Calculations on Co2CuAl2 [I4/mmm] with GGA-PBEsol yield a volume of 11.8 Å3/atom.
Calculations on InGaSb2 [P3m1] with PET-OMat-S (machine-learned potential) yield a lowest ω_opt(Γ) (< 0 if imaginary) of 32.03 cm⁻¹.
As measured, TiCu (P4/mmm) has a volume of 14.08 Å³/atom (diffraction). Calculations on B2 TiCu (started as P4/mmm) with MACE-MPA-0 (machine-learned potential) yield a volume of 14.6 Å3/atom.
Calculations on TiSiC2 [P63mc] (+0.8% biaxial strain in the (11-20) plane) with SCAN yield a computed direct band gap of 1.441 eV.
With MACE-MPA-0 (machine-learned potential), we obtain for Mg₄PbP₂Bi₂ [No. 123] an incompressibility of 42 GPa.
With GGA-PBEsol, we obtain for CsW2P2 [I4/mmm] a theoretical density of 8.385 g/cm³, an average nearest-neighbor distance of 2.709 angstrom, a unit cell dimension a of 3.759 angstrom, a unit cell dimension c of 15.77 angstrom and an average distance from the W site to its 4 nearest neighbors of 2.511 angstrom.
With GGA-PBE, we obtain for a sheet of W₂MoS₆ (+1.2% uniaxial strain along a shortest lattice vector) an electron effective mass of 0.37 m_e.
Calculations on Si₂C₃ [No. 160] with GFN1-xTB (tight binding) (remark: doubtful: it relaxed to a cell whose proportions differ from the given one's by over 8%) yield a volume of 10.4 Å3/atom.
Experimentally, unstrained Mg2SnS4 (orthorhombic, Pnma) has a band gap of 2.05 eV (approximate). Calculations on Mg2SnS4 [Pnma] (+2.4% uniaxial strain along [010]) with HSE06@PBE yield a computed band gap of 3.06 eV.
Measurements on MoO3 (P21/m) find a = 3.954, b = 3.687, c = 7.095 Å (on the paper's own axes). Measurements on MoO3 (orthorhombic, Pnma) find a density of 4.71 g/cm³. With rev-vdW-DF2, we obtain for ε-molybdenum trioxide a unit cell dimension a of 3.902 angstrom, a b-axis lattice constant of 3.703 angstrom, a unit cell dimension c of 7.264 angstrom, a theoretical density of 4.682 g/cm³, an average nearest-neighbor distance of 1.770 angstrom and a conventional unit cell angle β of 103.4 °.
Calculations on Sn6SSe3Te2 [P3m1] with GGA-PBEsol yield a volume of 27.3 Å3/atom.
Calculations on KScPb2O6 [Amm2] (at 12 GPa) with GGA-PBEsol yield a volume of 13.7 Å3/atom.
As measured, unstrained InP (cubic (-43m), F-43m) has a band gap of 1.35 eV. With GW (G0W0@PBEsol), we obtain for zinc-blende indium phosphide [No. 216] (+2% biaxial strain in the (001) plane) a computed band gap of 0.93 eV.
With GGA-PBEsol, we obtain for Ag₆Cl₅I [No. 65] a direction-averaged hole mass mh (harmonic mean) of 0.482 m_e.
Calculations on Cu2GaAlO4 [P2/m] (at 10 GPa) with GGA-PBE yield an electron effective mass of 0.57 m_e.
With GGA-PBE, we obtain for Pb₂HfSnO₆ [No. 123] a computed band gap of 2.42 eV.
Calculations on AlBiFe₂O₆ [No. 146] (+1.5% uniaxial strain along [0001]) with GGA-PBEsol yield an electron effective mass of 1.68 m_e.
Experiment gives Sb (R-3m) at ambient pressure a bulk modulus of 38.3 GPa (298 K). With GGA-PBE, we obtain for simple cubic antimony (at 0.5 GPa) an incompressibility of 59 GPa.
Calculations on CoNiCu₂ [No. 44] with SevenNet-0 (machine-learned potential) yield a formation enthalpy of 0.09 eV per atom.
With GFN1-xTB (tight binding), we obtain for B4N3P [P-6m2] (remark: doubtful: it relaxed to a cell whose proportions differ from the given one's by over 8%) a volume of 10.5 Å3/atom.
Measurements on SiO2 (P41212) find a volume of 14.40 Å³/atom (338 K, diffraction). Calculations on alpha-cristobalite silica with DFT-LDA yield a volume of 13.9 Å3/atom.
Experimentally, AgCrSe2 (R3m) has an ordered moment of 2.7 μB (for Cr, neutron diffraction). With HSE03, we obtain for AgCrSe2 [R3m] (spins ferromagnetic) a maximum local spin moment of 3.127 Bohr magnetons.
With B3LYP, we obtain for Ga₃PSb₂ [No. 22] a computed band gap of 0.90 eV.
Calculations on CdCuO₂ [No. 156] (+2.4% uniaxial strain along [0001], other dimensions held) with DFT-LDA yield a magnetic moment of 0.00 μB per atom.